Ruddlesden-Popper Ba₂O₄Zr (I4/mmm, no. 139), under biaxial strain of -1.5% in the (001) plane; SevenNet-l3i5+D3(BJ) (machine-learned potential) (remark: without LO-TO splitting); maximum zone-center phonon frequency (no LO-TO splitting) 558 cm^-1
Ba₂LaO₆Ta (C2/m, no. 12), under 10 GPa pressure; DFT (PBEsol) (remark: without LO-TO splitting); maximum zone-center phonon frequency (no LO-TO splitting) 826 cm^-1
SnHfO3 (R3m); DFT (PBEsol) (remark: without LO-TO splitting); maximum zone-center phonon frequency (no LO-TO splitting) 591 cm^-1
C₂PSnTa₄ (P6̄m2, no. 187); MACE-MPA-0 (machine-learned potential) (remark: without LO-TO splitting); maximum zone-center phonon frequency (no LO-TO splitting) 509 cm^-1
Mo₂NbPtSe₈ (Pmm2, no. 25); rVV10 (remark: without LO-TO splitting); maximum zone-center phonon frequency (no LO-TO splitting) 291 cm^-1
HfZr3Al4 (Cm); DFT (r2SCAN) (remark: without LO-TO splitting); maximum zone-center phonon frequency (no LO-TO splitting) 397 cm^-1
BiMoN₃ (Cmcm, no. 63), lattice parameters set to YMoN₃ values; DFT (r2SCAN) (remark: without LO-TO splitting); maximum zone-center phonon frequency (no LO-TO splitting) 912 cm^-1
Sn₂Ti₆Zn (P6̄2m, no. 189); DFT (PBEsol) (remark: without LO-TO splitting); maximum zone-center phonon frequency (no LO-TO splitting) 291 cm^-1
Sc2SnN3 (Immm); DFT (PBEsol) (remark: without LO-TO splitting); maximum zone-center phonon frequency (no LO-TO splitting) 512 cm^-1
C40 tungsten disilicide, ε_[112̄0] = +1.6%, uniaxial; PET-MAD-S 1.6 (machine-learned potential) (remark: without LO-TO splitting); maximum zone-center phonon frequency (no LO-TO splitting) 433 cm^-1; vs experiment: WSi2 (I4/mmm): highest zone-centre phonon = 450 cm⁻¹ (film, Raman scattering)
Al₂Fe₃Sn (P3̄m1, no. 164); MACE-MPA-0 (machine-learned potential) (remark: without LO-TO splitting); maximum zone-center phonon frequency (no LO-TO splitting) 279 cm^-1
As₄BC₄Li (P4̄3m, no. 215); hybrid DFT (HSE06) (remark: without LO-TO splitting); maximum zone-center phonon frequency (no LO-TO splitting) 1380 cm^-1
NiV₂ (Fmmm, no. 69), under biaxial strain of +2% in the (010) plane; MEAM (force field) (remark: doubtful: it relaxed to a cell whose proportions differ from the given one's by over 8%; without LO-TO splitting); maximum zone-center phonon frequency (no LO-TO splitting) 315 cm^-1
Al₂As₃PSr₃ (C2, no. 5), ε_[100] = -1.2%, uniaxial; hybrid DFT (HSE06) (remark: without LO-TO splitting); maximum zone-center phonon frequency (no LO-TO splitting) 393 cm^-1
NaCl-type zinc sulfide; r2SCAN+rVV10 (remark: without LO-TO splitting); maximum zone-center phonon frequency (no LO-TO splitting) 98 cm^-1; vs experiment: ZnS (F-43m): highest zone-centre phonon = 277 cm⁻¹ (Raman scattering at room temperature)
rocksalt niobium carbide, ε_[111] = +0.75%, uniaxial; PET-MAD-S 1.6 (machine-learned potential) (remark: without LO-TO splitting); maximum zone-center phonon frequency (no LO-TO splitting) 415 cm^-1; vs experiment: unstrained NbC (Fm-3m): zone-centre TO phonon = 17 THz (zone-centre optical mode, TO and LO not distinguished)
B₄LaZr (P6/mmm, no. 191); DFT-LDA (remark: without LO-TO splitting); maximum zone-center phonon frequency (no LO-TO splitting) 755 cm^-1
AgBr₄Cu₂ (I4̄, no. 82); hybrid DFT (HSE06) (remark: without LO-TO splitting); maximum zone-center phonon frequency (no LO-TO splitting) 177 cm^-1
AgPt (Pm3̄m, no. 221); DFT (r2SCAN) (remark: without LO-TO splitting); maximum zone-center phonon frequency (no LO-TO splitting) 172 cm^-1
ordered Cd₀.₅Zn₀.₅I₁.₅Br₀.₅ (P1, no. 1); r2SCAN+D3(BJ) (remark: without LO-TO splitting); maximum zone-center phonon frequency (no LO-TO splitting) 209 cm^-1
Br₂Cl₄Rb₂Ti (I4/mmm, no. 139), under biaxial strain of +2.4% in the (001) plane; PET-OMat-S+D3(BJ) (machine-learned potential) (remark: without LO-TO splitting); maximum zone-center phonon frequency (no LO-TO splitting) 318 cm^-1
niobium monoselenide (NbSe) (P6̄m2, no. 187), lattice parameters set to NbS values; DFT (r2SCAN) (remark: without LO-TO splitting); maximum zone-center phonon frequency (no LO-TO splitting) 346 cm^-1
zincblende magnesium selenide, under 1 GPa pressure; DFT (r2SCAN) (remark: without LO-TO splitting); maximum zone-center phonon frequency (no LO-TO splitting) 282 cm^-1
ordered In₀.₂₅Ga₀.₇₅P₀.₂₅Sb₀.₅As₀.₂₅ (Pmm2, no. 25), ε_[001] = -3%, uniaxial; SevenNet-l3i5 (machine-learned potential) (remark: without LO-TO splitting); maximum zone-center phonon frequency (no LO-TO splitting) 319 cm^-1